Computed values

formula & symmetry & case & functional & remark & result & measured \\
\hline
Al4Cu2Ag & I4/mmm, tetragonal & - & LDA & - & density of states within about 0.2 eV of the Fermi level 0.302 states/eV per atom & - \\
GaY2Sb4 & P-4m2, tetragonal & - & PET-OMAD-S (machine-learned potential) & - & elastic constant C44 33.15 GPa; Poisson's ratio (Hill average) 0.283; longitudinal speed of sound in a polycrystal 3.793 km/s; transverse speed of sound in a polycrystal 2.087 km/s; elastic Debye temperature 233.8 K & - \\
BaRaSe2 & R-3m, rhombohedral & - & r2SCAN+SOC & - & formation energy -2.32 eV per atom & - \\
NbK2SbO6 & Fm-3m, cubic & - & PBEsol & - & shear modulus (Hill average) 120.0 GPa; Young's modulus (Hill average) 294.3 GPa; elastic constant C11 395.5 GPa; elastic constant C12 70.96 GPa; elastic constant C44 97.90 GPa & - \\
NiMoTi & I4mm, tetragonal & - & vdW-DF3-opt2 & - & density of states within about 0.2 eV of the Fermi level 0.955 states/eV per atom; mean Fermi velocity 2.720 10⁵ m/s & - \\
InNi2Y2 & Immm, orthorhombic & - & HISS & - & computed band gap 0.00 eV & - \\
Ga4P2AsSb & Pmm2, orthorhombic & keeping the Al4P2AsSb lattice & r2SCAN & - & hole mass (harmonic mean over directions) 0.160 m_e & - \\
Cs2PoI6 & I4/m, tetragonal & biaxial ε_∥ = +3%, (001) plane & PBEsol & - & volume 45.6 Å³ per atom & unstrained Cs2PoI6 (Fm-3m): volume = 45.52 Å³/atom (diffraction) \\
Cd4SSe3 & R-3m & - & HSE06 & doubtful & computed band gap 0.48 eV & - \\
Sc3Se2S2 & C2/m, monoclinic & - & HISS+SOC & - & density of states within about 0.2 eV of the Fermi level 0.216 states/eV per atom & - \\
BeZn3Se4 & P-43m & - & r2SCAN+D3(BJ) & - & mean electronic relative permittivity 6.170; long-wavelength refractive index (mean over directions) 2.484; birefringence (extraordinary less ordinary index) 0.000 & - \\
Cd2CaCs2Se4 & C2/m, monoclinic & - & r2SCAN+D3(BJ)-ATM & - & lowest optical phonon at the zone centre (negative if imaginary) 43.76 cm⁻¹; mean electronic relative permittivity 4.739; long-wavelength refractive index (mean over directions) 2.177 & - \\